compound & symmetry & system & method & remark & result & lab value \\
\hline
AuSrO₂ & C2/m, #12 & -1.5% strain along [010], no Poisson relaxation & r²SCAN0 & - & calculated bandgap 3.9 eV & - \\
InCo₆Ni & P4/mmm, #123 & lattice fixed to that of NiCo₆Al & LDA & - & magnetic moment per atom 1.1 Bohr magnetons per atom & - \\
KCu2PSe4 & I222 & - & HSE06 & - & volume per atom 26 Å³ per atom & - \\
Sn₃Hf₂S₆Se₄ & P3m1, #156 & - & LDA & - & m_h* (harmonic average over directions) 0.291 m₀ & - \\
HfTa4C3N & Cm & - & r2SCAN & - & power reflection coefficient at 589 nm 59.05 %; refractive index at 589 nm 3.292; refractive index at 193 nm 2.135 & - \\
C₂₂H₁₈O₂ & P1̄, #2 & at 2 GPa & rVV10 & - & lattice parameter a 7.910 Å; cell length b 9.138 Å; cell parameter along the c axis 9.928 Å; crystallographic density D_x 1.535 g cm⁻³; avg. NN distance r_NN 1.146 Å; shortest C–neighbor distance in the first coordination shell 1.083 Å & C22H18O2 (P-1): a = 8.128, b = 9.465, c = 10.758 Å (single crystal, 100 K, single-crystal X-ray diffraction, on the paper's own axes) \\
Zn₂Rh₄TiGe & P4/mmm, #123 & - & AM05 & - & average DOS within approximately ±0.2 eV of the Fermi level 0.308 states/eV per atom & - \\
SrCd4Ge3 & P4/mmm & - & HSE06 & - & average DOS within approximately ±0.2 eV of the Fermi level 0.160 states/eV per atom & - \\
GeAs₂Te₄ & R3̄m, #166 & - & r²SCAN+rVV10 & - & calculated bandgap 0.3 eV & - \\
CuMo₂Al₃ & P4/mmm, #123 & - & PBEsol & - & bulk modulus B 148 GPa & - \\
Ru2CoAgAl6 & Amm2 & - & HISS & - & calculated bandgap 0.0 eV & - \\
CuAlCo₅ & I4mm, #107 & lattice fixed to that of Co₅NiCu & PBEsol & - & calculated bandgap 0.0 eV & - \\
KHI₂ & R3̄m, #166 & - & HISS & - & Debye temperature Θ_D from the average sound velocity 64.98 K & - \\
K₃TeO₃F₃ & R3, #146 & - & PBEsol & without LO-TO splitting & maximum zone-center phonon frequency (no LO-TO splitting) 763 1/cm & - \\
Sn₃C₄ & C2/m, #12 & - & AM05 & doubtful: it includes the strain energy of another functional's geometry & formation enthalpy 1.0 eV per atom & - \\
TiCo5Ni4 & P4/mmm & - & PBEsol+DMFT & - & calculated bandgap 0.0 eV & - \\
PbInTeF & P4/nmm, #129 & - & WC & doubtful: it includes the strain energy of another functional's geometry & formation enthalpy -0.9 eV per atom & - \\
TaSi₃C₂Ge₂ & P4̄m2, #115 & - & r2SCAN & doubtful & average DOS within approximately ±0.2 eV of the Fermi level 0.340 states/eV per atom & - \\
Ga₃InN₃Sb & Cm, #8 & - & r²SCAN+D4+SOC & - & average DOS within approximately ±0.2 eV of the Fermi level 0.473 states/eV per atom & - \\
Mn2CoSn & F-43m & at 20 GPa & PBEsol+SOC & doubtful & average DOS within approximately ±0.2 eV of the Fermi level 1.103 states/eV per atom; maximum spin magnetic moment on a single atom 3.000 μ_B; highest atom-resolved orbital moment m_L in absolute value 0.052 μ_B & - \\
Mg2AgGaTe3Se & Cc & - & HSE06 & - & formation enthalpy -0.8 eV per atom & - \\
SnNiLaGe₂ & I4mm, #107 & - & SevenNet-l3i5 (machine-learned potential) & - & bulk modulus B 84 GPa & - \\
Ga₃AlAsSb₃ & P3m1, #156 & -1% biaxial strain parallel to (0001) & r2SCAN & - & calculated bandgap 0.0 eV & - \\
PtZr₃Hf₃Sb₂ & P6̄2m, #189 & - & LDA & doubtful: it includes the strain energy of another functional's geometry & formation enthalpy -0.8 eV per atom & - \\